Simulation summary

Task: estimate the r2SCAN+rVV10 result for NaSn4S8 in F-43m.
Answer: volume 23.7 A^3/atom

Q: What does optB86b-vdW give for Y2ZnTe in Cmcm?
A: The volume is 26.1 A^3/atom.

Task: estimate the DFT (r2SCAN) result for orthorhombic TaRu₂ in Pnma.
Answer: volume 15.0 A^3/atom

Q: What does DFT (r2SCAN) give for TiMoAs2 in P-3m1?
A: The volume is 16.5 A^3/atom.

Q: What does r2SCAN+rVV10 give for Th2Se5 in Pbcn?
A: The volume is 24.4 A^3/atom.
Experiment gives it a volume of 24.07 Å³/atom (diffraction).

Q: What does DFT (r2SCAN) give for rhombohedral Y₂TiNi₃ in R3̄m?
A: The volume is 16.6 A^3/atom.

Q: What does r2SCAN+rVV10 give for trigonal Sc₃TeI₇ in P3m1?
A: The volume is 36.2 A^3/atom.

Q: What does DFT (r2SCAN) give for monoclinic Dy₄MgS₇ in Cm?
A: The volume is 22.0 A^3/atom.

Task: estimate the r2SCAN+rVV10 result for wolframite-type InVO₄ in P2/c.
Answer: volume 10.9 A^3/atom
When InVO4 (Cmcm) is measured, the volume is 13.53 Å³/atom (diffraction).

Q: What does DFT (r2SCAN) give for rhombohedral Ba₆Ni₅O₁₅ in R32?
A: The volume is 13.9 A^3/atom.

Q: What does r2SCAN+rVV10 give for cubic ZrO2 in Fm-3m?
A: The volume is 10.9 A^3/atom.
Measurements on it find a volume of 11.34 Å³/atom (diffraction).

Task: estimate the DFT (r2SCAN) result for orthorhombic Cu₂ZnSiTeS₃ in Pmn2₁.
Answer: volume 19.8 A^3/atom

Task: estimate the DFT (r2SCAN) result for cubic Na₁₂Hg in Im3̄.
Answer: volume 34.7 A^3/atom

Q: What does r2SCAN+rVV10 give for orthorhombic Y₂Co₃ in Cmce?
A: The volume is 17.9 A^3/atom.

Q: What does r2SCAN+rVV10 give for orthorhombic Sc₅Ga₂Sb in Cmcm?
A: The volume is 21.4 A^3/atom.

Task: estimate the r2SCAN+rVV10 result for trigonal Bi₄GeSe₇ in P3̄m1.
Answer: volume 27.9 A^3/atom

Q: What does HSE06+D3 give for chalcopyrite ZnSiAs₂?
A: The volume is 20.8 A^3/atom.

Task: estimate the r2SCAN+rVV10 result for orthorhombic TaNiAs in Pnma.
Answer: volume 13.9 A^3/atom

Task: estimate the r2SCAN+rVV10 result for monoclinic NdSBr in P2₁/c.
Answer: volume 28.0 A^3/atom
In experiments on NdSBr (P21/c), the volume is 27.81 Å³/atom (diffraction).

Task: estimate the DFT (PBEsol) result for BaLaNb2O6 in P4/mmm.
Answer: volume 13.3 A^3/atom

Q: What does rev-vdW-DF2 give for tetragonal NaZnAs in P4/nmm?
A: The volume is 20.4 A^3/atom.

Task: estimate the HSE06+D3 result for KSnAs in P63mc.
Answer: volume 29.6 A^3/atom
Experimentally, it has a volume of 31.13 Å³/atom (diffraction).

Task: estimate the DFT (r2SCAN) result for orthorhombic ReCoB in Pnma.
Answer: volume 9.8 A^3/atom
Experiment gives it a volume of 9.94 Å³/atom (diffraction).

Q: What does DFT (r2SCAN) give for Nb4Ru in R-3m?
A: The volume is 17.0 A^3/atom.

Q: What does DFT (r2SCAN) give for chalcopyrite CuAlTe₂?
A: The volume is 27.4 A^3/atom.

Task: estimate the r2SCANh result for rhombohedral Li₂Nb₄O₁₁ in R3̄c.
Answer: volume 11.9 A^3/atom

Task: estimate the DFT (r2SCAN) result for trigonal ZnAl₂ in P3̄m1.
Answer: volume 15.5 A^3/atom

Task: estimate the HSE06+D3 result for orthorhombic Sr₂Sn in Pnma.
Answer: volume 35.4 A^3/atom
When Sr2Sn (Pnma) is measured, the volume is 37.94 Å³/atom (diffraction).

Q: What does r2SCAN+D4 give for joséite-A (Bi₄TeS₂)?
A: The volume is 30.6 A^3/atom.

Task: estimate the DFT (r2SCAN) result for 9R Li.
Answer: volume 21.1 A^3/atom
As measured, it has a volume of 21.06 Å³/atom (20 K, diffraction).

Task: estimate the r2SCAN+rVV10 result for Sc3ZrCu2 in P4/mmm.
Answer: volume 19.0 A^3/atom

Q: What does hybrid DFT (HSE06) give for cubic ordered ZnSe₀.₂₅S₀.₇₅ in P4̄3m?
A: The volume is 20.7 A^3/atom.